Calculated properties

DFT (PBEsol) predicts that TlLiCd3O4 [Cm] (remark: without LO-TO splitting) has a top optical phonon of 520 cm⁻¹.
DFT-LDA gives AlAgTe₂ [P-4m2] (on the lattice of AgGaTe2) a calculated smallest direct gap of 0.512 eV. Experimentally, unstrained AlAgTe2 (I-42d) has a band gap of 2.3 eV.
BEEF-vdW predicts that NbTiY₂Ge₂ [P-4m2] (on the lattice of Sc2TiNbGe2) has a net moment of 0.0 μB per atom.
r2SCAN meta-GGA predicts that α-quartz GeO2 [P3121] (-3% biaxial strain in the (0001) plane) has a lattice constant a of 4.839 Å, a lattice constant c of 5.754 Å, a density of 4.468 g/cm³, a mean distance to the nearest neighbour of 1.741 Å, a shortest distance from O to its first shell of neighbours of 1.741 Å and a longest distance from O to its first shell of neighbours of 1.749 Å. Measurements on unstrained GeO2 (hexagonal, P3121) find a density of 4.25 g/cm³ (298 K). Measurements on unstrained GeO2 (α, quartz type (C8), P3121) find a = 4.99, c = 5.65 Å.
HSE06 hybrid DFT gives InAl₂MgSr₂ [Cm] an energy of formation of -0.3 eV per atom.
HSE06 hybrid DFT gives BeZn4SeTe4 [Imm2] (+1.5% biaxial strain in the (001) plane) a calculated band gap of 2.3 eV.
TM predicts that W₃Nb [P4/mmm] has a calculated band gap of 0.0 eV.
HSE06 hybrid DFT gives MgHg3S4 [P3m1] (+4.5% shear strain between [1-100] and [0001]) a calculated band gap of 1.0 eV.